{"formula": "TaP", "sg": "P-6m2", "case": "(11-20) slab, 13.1 Å film", "xc": "RPBE", "work function [eV]": 4.00}
{"formula": "CaAg", "sg": "Cmcm", "case": "(001) slab, 11.7 Å film", "xc": "r2SCAN+rVV10", "work function [eV]": 3.18}
{"formula": "SnSb", "case": "(100) film, about 15 Å thick, with Pb for the outermost Sn", "xc": "PBEsol", "work function [eV]": 4.04}
{"formula": "TiPtSi2", "case": "(010)-oriented film, about 11 Å thick (on the ordered crystal's own axes), with Ge for the outermost Si", "xc": "PBE", "work function [eV]": 3.90}
{"formula": "B2 PdAl", "sg": "Pm-3m", "case": "(110) slab, 10.9 Å film", "xc": "RPBE", "work function [eV]": 4.68}
{"formula": "WTe2", "sg": "Pmn21", "case": "sheet, 2 layers", "xc": "PBE+D3(BJ)", "work function [eV]": 4.36, "experiment": "WTe2 (Pmn21): work function = 4.9 eV ((001) face, laser ARPES)"}
{"formula": "PaPt3", "sg": "P63/mmc", "case": "(0001) surface, 7.5 Å film", "xc": "r2SCAN+SOC", "work function [eV]": 4.25}
{"formula": "FeCo2", "sg": "P-3m1", "case": "(0001) slab, 6.2 Å film", "xc": "PBE", "work function [eV]": 4.90}